Calculations on Er2Ni3B6 [Cmmm] with r2SCAN meta-GGA yield a mean atomic volume of 10.2 Å³/atom. Experiment gives Er2Ni3B6 (Cmmm) a volume of 10.46 Å³/atom (diffraction).